Compound	Symmetry	System	experiment	Method	Remark	Result
cubic LaTiO3	-	-	LaTiO3 (Pnma): band gap 0.1 eV (300 K, optical conductivity)	GGA-PBEsol	-	calculated bandgap 0.0 eV
Fe4Co	C2/c	(001) facet, film 4.4 angstroms in thickness	-	r2SCAN meta-GGA	doubtful	calculated bandgap 0.0 eV
Cu2BiSbS4	Pmn21	-	-	GGA-PBEsol	-	directionally averaged hole effective mass (harmonic mean) 2.769 m₀; formation energy referenced to the Pnma phases of CuBiS2 and CuSbS2 0.936 meV atom⁻¹
LaPtNiSi2	I4mm	(100) facet, film 8.3 angstroms in thickness	-	GGA-PBEsol	-	surface energy 1.5 J/m²
BNbO4	I41/amd	(110) surface, 8.7 Å film	-	r2SCAN meta-GGA	doubtful: it includes the strain energy of another functional's geometry	surface energy 1.5 J/m²
Li3Bi	P63/mmc	neutral bismuth-site vacancy, 24 atoms/cell	-	PBE+D4	doubtful: the moment doesn't fit the electron count, so bands are partly filled on this k-mesh	M_tot per cell 0.778 μB; largest local magnetic moment (spin contribution) 0.119 μB
NaCoF4	Cmmm	-	-	GGA-PBEsol	-	largest local magnetic moment (spin contribution) 2.917 μB
Rb3BrI2	P4/mmm	(110) surface, 12.1 Å film	-	GGA-PBEsol	-	electron affinity 1.7 eV
Cd2SSe	R3m	(11-20) facet, film 6.4 angstroms in thickness	-	HSE06 hybrid DFT	-	ionisation energy 6.4 eV
TiNbRu2	Fm-3m	(110) facet, film 6.6 angstroms in thickness	-	GGA-PBEsol	-	surface energy 2.4 J/m²
Nb5C2N3	Cm	neutral carbon interstitial, 30 atoms/cell	-	GGA-PBE	-	density of states within about 0.4 eV of the Fermi energy 0.292 states/eV per atom
Sc2Te3	R-3m	sheet, 1 layer	-	PBE+D3(BJ)	-	E_form -1.1 eV per atom
β-Si3N4	P63/m	neutral hydrogen at an interstitial site, 42 atoms/cell	-	DFT-LDA	doubtful	M_tot per cell 0.207 μB; largest local magnetic moment (spin contribution) 0.007 μB
A15 V3Sn	Pm-3n	lead dopant on a tin site, x_Pb = 12.5%	-	GGA-PBE	-	lattice parameter a 4.971 Å; avg. dopant–NN distance (12 neighbors) 2.814 Å; change in cell volume per atom 0.484 %
HfZr2SnS8	Cm	-	-	DFT-LDA	doubtful: it includes the strain energy of another functional's geometry	E_form -1.5 eV per atom
CaMoO4	I41/a	(001) facet, film 8.3 angstroms in thickness	-	HSE06 hybrid DFT	-	electron affinity 3.6 eV
wurtzite GaP	P63mc	(11-20) facet, film 5.8 angstroms in thickness	GaP (zinc-blende, F-43m): surface energy 1.9 J/m² ((110) face)	GGA-PBE	-	surface energy 0.7 J/m²
Mg2PBr	R3m	-	-	GGA-PBE	-	lattice parameter a 4.280 Å; unit cell dimension c 21.46 Å
Zr3WO8	P-4m2	-	-	r2SCAN+D3(BJ)	-	E_form -3.2 eV per atom
orthorhombic NiGe	Pnma	aluminum dopant on a germanium site, 1 of 16 replaced	-	MACE-MPA-0 (machine-learned potential)	-	energy of substitution -0.4 eV
WMoC2	P-6m2	-	-	GGA-PBEsol	-	E_form -0.2 eV per atom
monoclinic HfO2	P21/c	(001) facet, film 5.2 angstroms in thickness	-	HSE06@PBE	-	ionisation energy 8.4 eV
In3AlGaAs5	Cm	(010) surface, 6.3 Å film	-	PBE0@PBE	-	calculated lowest direct bandgap 1.713 eV
TlAlPAs	R3m	cadmium dopant on a thallium site (next to 1 As and 3 P), 1 of 8 replaced	-	DFT-LDA	doubtful	M_tot per cell 0.000 μB; largest local magnetic moment (spin contribution) 0.000 μB
Nb2AsP	P1	titanium dopant on a niobium site (site 2 of 4), 1 of 12 replaced	-	r2SCAN meta-GGA	-	lattice parameter a 3.390 Å; cell parameter along the b axis 6.286 Å; unit cell dimension c 6.790 Å; avg. dopant–NN distance (6 neighbors) 2.567 Å; change in cell volume per atom -0.159 %
InGaSb2	P-4m2	Ge substituting for In, 12.5% Ge	-	PBE+D3	-	calculated HOMO-LUMO gap 0.000 eV
BeZnO2	I-42d	(110) facet, film 4.6 angstroms in thickness	-	GGA-PBE	-	nearest-neighbor distance averaged over all atoms 1.649 Å; height difference between the highest and lowest nuclei in the film 3.352 Å; shortest interatomic distance 1.535 Å
rock-salt NaCl	-	(001) facet, film 8.4 angstroms in thickness	NaCl (Fm-3m): electron affinity 0.8 eV (published photoelectric threshold minus luminescence-excitation gap)	HSE06@PBE	-	electron affinity 1.4 eV
CuAuSn	-	film with its surfaces parallel to the (001) planes, film thickness ~13 Å	-	AM05	-	density of states within about 0.2 eV of the Fermi energy 0.344 states/eV per atom
NbW	Pm-3m	-	-	GGA-PBE	-	bulk modulus 236 GPa
CsBrF	I4/mmm	(110) surface, 6.1 Å film	-	GGA-PBEsol	-	ionisation energy 5.6 eV
Sr3La4	Cm	-	-	GGA-PBEsol	-	lattice parameter a 6.607 Å; cell parameter along the b axis 3.819 Å; unit cell dimension c 22.50 Å; mass density 4.812 g/cm3; nearest-neighbor distance averaged over all atoms 3.734 Å; mean separation ⟨d⟩ between lanthanum and its 12 closest neighbors 3.802 Å